Calculations on the (11-20) surface of FeIr2Pd in R-3m (8.1 Å film) with TM yield a net moment of 0.68 μB per atom.
Calculations on Si substituting for O (4-fold site) in tetragonal SrTiO3 in I4/mcm (1 in 24) with RS-DDH yield a computed widest gap near the Fermi level of 1.794 eV, a computed gap between filled and empty levels of 1.794 eV, a net spin moment of the cell of 2 μB and a largest spin moment on one atom of 0.654 μB. Experimentally, SrTiO3 (perovskite, I4/mcm) has a band gap of 3.25 eV (single crystal, 8 K, time-gated photoluminescence).